Computed values

Q: What does PBEsol give for CsNbTeO6 [P312]?
A: The lowest optical phonon frequency at Γ (imaginary shown as negative) is 37.02 cm^-1, the average ε∞ is 3.583, the isotropically averaged refractive index n(λ → ∞) is 1.893 and the birefringence n∥ − n⊥ relative to the optic axis is -0.386.

Q: What does SevenNet-0 (machine-learned potential) give for AlB2-type scandium diboride (uniaxial strain ∥ [0001]: +3%, transverse dimensions constant)?
A: The strain-induced change in total energy is 6.090 meV per atom and the applied uniaxial stress (σ > 0 for tension) is 6.467 GPa.

Q: What does PBEsol give for LiKSSe4 [I-4]?
A: The lowest optical phonon frequency at Γ (imaginary shown as negative) is -50.92 cm^-1.

Task: estimate the MVS result for CN2OS2 [P212121].
Answer: effective mass of electrons 2.37 m0

Q: What does HSE06 give for HfPdCu [P4/nmm] (remark: without LO-TO splitting)?
A: The ω_max(Γ) is 200 cm^-1.

Q: What does HSE06 give for Mg3Cd2Se5 [I-4m2]?
A: The theoretical density is 4.197 g cm⁻³, the mean distance to the closest neighbouring atom is 2.603 angstrom, the unit-cell edge length a is 4.270 angstrom, the cell parameter along the c axis is 30.06 angstrom and the mean distance d_avg of the 4 nearest atoms from the Cd site is 2.653 angstrom.

Task: estimate the r2SCAN result for In4NAs3 [Amm2] (in the In4NP3 lattice) (remark: without LO-TO splitting).
Answer: ω_max(Γ) 487 cm^-1

Task: estimate the PBEsol result for PbSn3Te2Se2 [Cmmm] (remark: doubtful: the cell and its end members may not have kept one structure).
Answer: enthalpy of mixing ΔH_mix from the Cmmm end members PbSn3Te4 and PbSn3Se4 40.61 meV per atom

Task: estimate the LDA result for CaMg2Hg2 [I4/mmm] (in the CaMg2Au2 lattice).
Answer: DOS within ~0.2 eV of EF 0.494 states/eV per atom

Task: estimate the HSE06 result for TiTa2Mo [Fm-3m].
Answer: DOS within ~0.2 eV of EF 1.206 states/eV per atom and average band velocity magnitude at EF 5.186 10⁵ m/s

Q: What does PET-OMAD-S+D3(BJ) (machine-learned potential) give for antimony trifluoride [Ama2] (at 0.5 GPa)?
A: The volume is 14.8 Å³/atom.
In experiments on SbF3 (Ama2) at ambient pressure, the volume is 16.76 Å³/atom (diffraction).

Q: What does LDA give for BaGa2SiN4 [I-42m] (remark: doubtful: it includes the strain energy of another functional's geometry)?
A: The E_f is -0.76 eV/atom.

Q: What does N12 give for V2MoS5Te [P3m1] (remark: doubtful: it includes the strain energy of another functional's geometry)?
A: The E_f is -0.70 eV/atom.

Task: estimate the HISS result for Ga2AlN3 [P31m].
Answer: computed smallest direct gap 4.811 eV
In experiments on Ga2AlN3 (alloy, P63mc), the band gap is 4.09 eV (film, photoluminescence peak).

Q: What does sX-LDA give for anatase titanium dioxide?
A: The computed E_gap is 3.66 eV.
In the lab, TiO2 (I41/amd) shows a band gap of 3.21 eV (anatase, indirect).

Task: estimate the LDA result for SrInO6I [P312].
Answer: effective mass of electrons 0.45 m0

Task: estimate the PBEsol result for Sc2Zr2BiSb [I4mm].
Answer: DOS within ~0.2 eV of EF 0.965 states/eV per atom

Q: What does r2SCAN give for TaNiGe [Pnma]?
A: The volume is 14.0 Å³/atom.

Q: What does PBEsol give for HfInSeS [R3m]?
A: The product of resistivity and electron mean free path in the ab plane is 15.23 10⁻¹⁶ Ω m² and the ρ0 × λ (∥ c) is 54.71 10⁻¹⁶ Ω m².

Task: estimate the r2SCAN+rVV10 result for VNi2 [Immm] (in the MoNi2 lattice).
Answer: computed E_gap 0.00 eV

Task: estimate the HSE12s result for CaLuSeS [R3m].
Answer: volume 22.4 Å³/atom

Task: estimate the optB86b-vdW result for β-Sn [I41/amd] (-3.6% uniaxial strain along [100]) (remark: without LO-TO splitting).
Answer: ω_max(Γ) 129 cm^-1
In experiments on unstrained Sn (β-Sn, I41/amd), the highest zone-centre phonon is 132.5 cm⁻¹ (Γ5 mode, neutron scattering).

Q: What does r2SCAN+rVV10 give for MnSiO3 [R-3] (+1.6% biaxial strain in the (0001) plane, other dimensions held)?
A: The maximum atom-resolved spin moment is 4.505 μB.

Q: What does HSE06 give for Cd2YSbO6 [R3]?
A: The computed smallest direct gap is 3.506 eV.

Q: What does PET-OMat-S (machine-learned potential) give for Zr2Ir3Al2 [R-3m] (remark: without LO-TO splitting)?
A: The ω_max(Γ) is 342 cm^-1.

Q: What does r2SCAN give for Ra3SrO4 [Cmmm]?
A: The theoretical density is 7.859 g cm⁻³, the mean distance to the closest neighbouring atom is 2.750 angstrom, the unit-cell edge length a is 7.930 angstrom, the lattice parameter b is 11.19 angstrom, the cell parameter along the c axis is 3.953 angstrom and the mean distance d_avg of the 6 nearest atoms from the O site is 2.800 angstrom.

Task: estimate the rVV10 result for Ti2SSeTe2 [P3m1] (under biaxial strain of -2.4% in the (0001) plane).
Answer: volume 24.0 Å³/atom

Task: estimate the r2SCAN+D3(BJ)+SOC result for Cd2HgZnTeSe2S [Pm].
Answer: volume 27.3 Å³/atom

Q: What does PBEsol give for In4AlP4As [I-4m2]?
A: The speed of sound (shear waves, polycrystal) is 2.683 km s⁻¹ and the θD from the mean sound velocity is 305.6 K.

Q: What does HSE06 give for YScGaN3 [P3m1] (+1.5% uniaxial strain along [1-100], other dimensions held)?
A: The computed smallest direct gap is 2.912 eV.

Task: estimate the HISS result for Co3Ni [Pm-3m] (at 3 GPa).
Answer: lowest optical phonon frequency at Γ (imaginary shown as negative) 212.0 cm^-1

Task: estimate the PBEsol+DMFT result for ScRh5 [Cmmm].
Answer: highest long-lived on-site d-electron moment in the paramagnetic (PM) phase 0.143 μB, maximum instantaneous local moment of a d shell 1.295 μB and mass enhancement m*/m 1.216